{"formula": "K2 O2 Pd1", "sg": "Immm, #71", "xc": "r2SCAN+D3(BJ)", "direction-averaged optical dielectric constant": 4.025, "long-wavelength refractive index n∞ averaged over polarisation directions": 2.006}
{"formula": "Ag1 Hf2 Ti1", "sg": "P4/mmm, #123", "xc": "HISS", "bulk modulus B0 [GPa]": 115}
{"formula": "Cd1 Pt3", "sg": "Pm-3m, #221", "case": "on the lattice of Pt3In", "xc": "HSE06", "remark": "without LO-TO splitting", "highest Γ-point phonon frequency [cm^-1]": 188}
{"formula": "Ga2 In3 N6 Sc1", "sg": "P3m1, #156", "xc": "TASK", "theoretical VBM–CBM gap [eV]": 1.64}
{"formula": "cotunnite (lead dichloride)", "case": "at 8 GPa", "experiment": "PbCl2 (Pnma) at ambient pressure: bulk modulus = 34 GPa", "xc": "r2SCAN", "bulk modulus B0 [GPa]": 75}
{"formula": "kusachiite (bismuth cuprate)", "xc": "PBEsol", "remark": "not the ground state", "formation energy per atom [eV per atom]": -1.08}
{"formula": "Br1 I2 In1 Pb1", "sg": "Cm, #8", "xc": "PBEsol", "formation energy per atom [eV per atom]": -0.76}
{"formula": "Al1 C2 O6 Rb1", "sg": "R-3, #148", "case": "on the lattice of KAlC2O6", "xc": "HSE06", "theoretical minimum vertical band gap [eV]": 6.729}
{"formula": "Hg2CuTi-type Ti2CoGa", "xc": "PBEsol", "formation energy per atom [eV per atom]": -0.30}
{"formula": "Bi2 Ce1 Li3", "sg": "P-3m1, #164", "experiment": "a = 4.679, c = 7.478 Å (single crystal, single-crystal X-ray diffraction)", "xc": "PBEsol", "a [Å]": 4.652, "c-axis lattice parameter [Å]": 7.369, "ρ [g/cm3]": 6.961, "average nearest-neighbor distance [Å]": 2.884, "shortest Ce nearest-neighbour distance [Å]": 3.262, "longest center-to-vertex distance in the Ce coordination polyhedron [Å]": 3.730}
{"formula": "Au4 H4 S3 Se1", "sg": "Cm, #8", "xc": "r2SCAN+D3(BJ)", "remark": "doubtful: the cell and its end members may not have kept one structure", "mixing energy relative to AuHS and AuHSe in the Aem2 structure [meV/atom]": 3.682}
{"formula": "ordered PbMgS1.5Se0.5", "sg": "R-3m, #166", "case": "on the lattice of Pb2Cd2S3Se", "xc": "LDA", "theoretical minimum vertical band gap [eV]": 0.846}
{"formula": "wurtzite gallium monophosphide", "case": "+3% biaxial strain in the (11-20) plane", "xc": "LDA", "E_strain [meV/atom]": 21.01, "⟨σ∥⟩ (tension positive) [GPa]": 5.432}
{"formula": "In2 Ni3 Sn1", "sg": "R32, #155", "xc": "r2SCAN+rVV10", "formation energy per atom [eV per atom]": -0.11}
{"formula": "Nb1 Sn1 Ti2", "sg": "Cmcm, #63", "xc": "PBEsol", "bulk modulus B0 [GPa]": 139}
{"formula": "ordered Ga0.5Al1.5NSb", "sg": "P-4m2, #115", "xc": "SCAN+rVV10", "DOS near EF (about ±0.2 eV) [states/eV per atom]": 0.205}